Computed values

* Ti3TaSn2(10-10) surface [#164], slab thickness = 8.1 Å: r2SCAN+SOC calculated electronic band gap 0.00 eV
* Hf2Zr2TaSe10 [#164], neutral hafnium self-interstitial (Hf_i), vs. pure elements, 45 atoms/cell: SG4 (remark: doubtful: it includes the strain energy of another functional's geometry) formation enthalpy -1.07 eV
* CaAuSb, (10-10) film, about 8 Å thick, with In for the outermost Au: r2SCAN D(E) averaged from about 0.2 eV below to about 0.2 eV above EF 0.571 states/eV per atom
* Fe3N2(001) surface [#62], slab thickness = 22.0 Å: r2SCAN magnetic moment 1.69 Bohr magnetons per atom
* GaAlGe [F-43m], (110) surface, 11.0 Å film: MACE-MPA-0 (machine-learned potential) surface energy σ 0.50 J/m²
* LiHfPtAl [F-43m], neutral Li vacancy, 32-atom cell, from the pure elements: HSE06 (remark: doubtful: it includes the strain energy of another functional's geometry) formation enthalpy 1.09 eV
* polar orthorhombic HfO2(110) surface [#29], slab thickness = 7.2 Å: HSE06 calculated minimum vertical band gap 5.331 eV; vs lab value: bulk HfO2 (monoclinic, P21/c): smallest direct gap 5.61 eV (powder, 300 K, diffuse reflectance)
* Al2AsSb [R-3m], neutral Al vacancy, 28-atom cell, from the pure elements: PET-OMAD-S (machine-learned potential) formation enthalpy 0.55 eV
* WMo2VTe8 [#1], neutral tellurium antisite on the molybdenum site (Te_Mo) (site 2 of 2), vs. pure elements, 24 atoms/cell: r2SCAN+rVV10 (remark: doubtful) formation enthalpy 2.58 eV
* Cs2PoI6 [#225], tantalum replacing polonium (TaPo), sublattice concentration 1/4: PBEsol (remark: doubtful: the moment doesn't fit the electron count, so bands are partly filled on this k-mesh) total magnetization of the cell 0.753 μ_B, maximum spin magnetic moment on a single atom 0.531 μ_B
* ZrS [#129], tungsten replacing zirconium (WZr), sublattice concentration 1/16: MS0 D(E) averaged from about 0.4 eV below to about 0.4 eV above EF 0.476 states/eV per atom
* HfCo3Al2 [#164]: HSE06 D(E) averaged from about 0.4 eV below to about 0.4 eV above EF 0.375 states/eV per atom, spin polarization near the Fermi level -3.26 %, maximum spin magnetic moment on a single atom 1.144 μ_B